Simulation summary

rigid-ion Morse (force field) gives cubic Mg₂ZrTiO₆ (No. 225) a mean atomic volume of 12.5 Å³/atom. revPBE predicts that ScF3 (Pm-3m) (remark: without LO-TO splitting) has a highest Γ-point phonon frequency of 406 cm⁻¹. Measurements on it find a highest zone-centre phonon of 520 cm⁻¹ (powder, infrared absorption band). DFT-LDA gives cubic CsPbBr₃ a mean atomic volume of 38.8 Å³/atom. Experimentally, it has a volume of 40.45 Å³/atom (diffraction). GFN1-xTB (tight binding) gives monoclinic CoPtNi₂Si₄ (No. 6) (+0.8% uniaxial strain along [100]) (remark: doubtful: it relaxed to a cell whose proportions differ from the given one's by over 8%) an E_strained − E_unstrained of 0.237 meV/atom and a uniaxial stress σ (positive in tension) of 0.868 GPa. rSCAN predicts that SrCuTiO4 (I4mm) (remark: doubtful) has a DOS within ~0.2 eV of E_F of 0.089 states/eV per atom. GGA-PBE predicts that L11 CoPt (No. 166) (-1.5% uniaxial strain along [0001]) has a magnetization M of 1.06 Bohr magnetons per atom. As measured, unstrained CoPt (P4/mmm) has a net moment of 1.2 μB/atom. DFT-LDA predicts that rock salt HfN (No. 225) (remark: doubtful) has a mean Fermi speed of 11.00 10⁵ m/s. SevenNet-0 (machine-learned potential) gives orthorhombic WMoIrPt (No. 25) a heat of formation of -0.40 eV atom⁻¹. MS2 gives hexagonal NbB₂ (No. 191) (at 16 GPa) a DOS within ~0.2 eV of E_F of 0.320 states/eV per atom and a mean Fermi speed of 8.746 10⁵ m/s. GGA-PBEsol predicts that Ba2LaNa3O6 (P4/mmm) has a mean atomic volume of 17.8 Å³/atom. GFN1-xTB (tight binding) predicts that monoclinic WS₂ (No. 14) (-3% uniaxial strain along [001]) has a DOS within ~0.4 eV of E_F of 0.213 states/eV per atom, an E_strained − E_unstrained of 8.512 meV/atom and a uniaxial stress σ (positive in tension) of -5.736 GPa. DFT-LDA gives orthorhombic SrCu₂O₃ (No. 65) (at 1.5 GPa) a lowest ω_opt(Γ) (< 0 if imaginary) of 118.7 cm⁻¹.